Simulation summary

- W6Re (space group P-1, No. 2), Cr_Re center, substitution level 1/4: PBEsol lattice constant a 2.722 Å, b 4.434 Å, c 9.270 Å, mean dopant-site bond length (CN = 8) 2.687 Å, atomic volume change ΔΩ/Ω0 -0.624 %
- rhombohedral NaNbO3 (11-20) (space group R3c, No. 161), 5.4 Å thin film: LDA ionization potential (IP) 5.95 eV
- ordered GaSe0.75S0.25 (space group Cm, No. 8): LDA formation energy from the elements -0.59 eV per atom
- VCoCr2Cl12, sheet: LDA largest atomic spin magnetic moment 2.661 μB
- HfGeO4 (100) (space group Cmmm, No. 65), 9.7 Å thin film: MACE-MPA-0 (machine-learned potential) E_surf 0.76 J/m²
- Ta2W2GeSi7 (space group Imm2, No. 44), neutral Vac_Si center (site 4 of 7), 24-atom supercell, referenced to the pure elements: optB88-vdW (remark: doubtful: it includes the strain energy of another functional's geometry) defect formation enthalpy ΔHf 2.48 eV
- Ga3AsSb2 (space group P3m1), (11-20) surface, 4.3 Å film: PBEsol ionization potential (IP) 4.88 eV
- W2MoSiGe5 (space group C2), (001) surface, 6.7 Å film: PBEsol vacuum work function 4.50 eV
- YLuV2O8 (space group I-4m2, No. 119): PET-MAD-S 1.6+D3(BJ) (machine-learned potential) lowest q = 0 optical phonon frequency ν_opt (minus sign if imaginary) 75.19 cm^-1
- ordered Ga0.5Al0.5N (010) (space group Cm, No. 8), 6.3 Å thin film: revPBE+D3 (remark: doubtful: it includes the strain energy of another functional's geometry) E_surf 2.38 J/m²
- PdAu (space group P4/nmm), (100) surface, 8.6 Å film: LDA (remark: doubtful: it includes the strain energy of another functional's geometry) E_surf 1.87 J/m²
- GeSi2 (space group I-4m2, No. 119): HSE06 calculated lowest direct band-gap energy E_dir 1.233 eV
- ordered Sn0.5Ge0.5O2 (100) (space group Cmmm, No. 65), 9.7 Å thin film: PBEsol E_vac − E_CBM 7.12 eV
- TiSi2, (010) surface slab, thickness ≈ 10 Å, Al substituted for the outermost Si: PBE electronic density of states near the Fermi level (within about 0.2 eV) 0.622 states/eV per atom
- MnFeCo (11-20) (space group P3m1, No. 156), 6.1 Å thin film: MEAM (force field) E_surf 1.98 J/m²
- GaB3Sb3P (space group R3m, No. 160): MACE-MPA-0 (machine-learned potential) cell volume per atom 18.7 A^3/atom
- ordered Cd0.5Zn0.5Se (space group P-4m2, No. 115): Stillinger-Weber (force field) cell volume per atom 25.1 A^3/atom
- PtNiZn2 (space group Pmmm), (110) surface, 4.3 Å film: r2SCAN (remark: doubtful: it includes the strain energy of another functional's geometry) E_surf 1.46 J/m²
- Li2HCl (11-20) (space group R-3m, No. 166), 5.0 Å thin film: PBEsol calculated lowest direct band-gap energy E_dir 3.263 eV
- Zr2PdNiSn2 (space group R3m, No. 160), neutral H_i center, cell size N_atoms = 24: LDA calculated largest eigenvalue gap in the neighborhood of the Fermi level 0.324 eV, calculated energy of the lowest unoccupied state relative to the highest occupied state 0.000 eV
- 3C-SiC (space group F-43m, No. 216), N_C center, 12.5% N substitution: PBEsol lattice constant a 4.338 Å, mean dopant-site bond length (CN = 4) 1.916 Å, atomic volume change ΔΩ/Ω0 -1.470 %
- Ga5AlSb6 (space group P3m1, No. 156), neutral Vac_Sb center (site 1 of 6), cell size N_atoms = 36: PBE calculated energy of the lowest unoccupied state relative to the highest occupied state 0.000 eV
- MoAlB MAB phase: r2SCAN lattice constant a 3.206 Å, b 13.97 Å, c 3.099 Å; vs experiment: a = 3.199, b = 13.922, c = 3.094 Å (single crystal, 293 K, single-crystal diffraction, on the paper's own axes)
- Be2Ta (space group Fd-3m, No. 227), Cu_Ta center, substitution level 1/8: r²SCAN+SOC substitutional energy 0.58 eV
- ordered K0.2Na0.8Cl (space group Immm, No. 71), neutral Vac_Cl center (site 3 of 3), cell size N_atoms = 30: PBE0 (remark: doubtful) total magnetic moment per cell 0.000 μB, largest atomic spin magnetic moment 0.000 μB
- Al4BSb2As3 (space group Imm2, No. 44): r2SCAN calculated band-gap energy 0.30 eV
- AgIn (space group C2/m): PBE shortest interatomic distance d_min 2.907 Å
- body-centered tetragonal In (100), 10.1 Å thin film: PBEsol vacuum work function 3.87 eV; vs experiment: In (I4/mmm): work function 4.16 eV
- Pt2NiCu9 (space group P4/mmm, No. 123): SevenNet-0 (machine-learned potential) c44 66.40 GPa
- Ga2S2Te (space group I41md, No. 109), neutral Cu_i center, 30-atom supercell, referenced to the pure elements: PBEsol defect formation enthalpy ΔHf 1.29 eV
- WGeSi (space group I4mm, No. 107), As_Si center, substitution level 1/9: r²SCAN+SOC electronic density of states near the Fermi level (within about 0.4 eV) 0.186 states/eV per atom
- Ti2GeO6 (space group C2): PBE (remark: doubtful) hole effective mass mh* harmonically averaged over directions 2.643 mₑ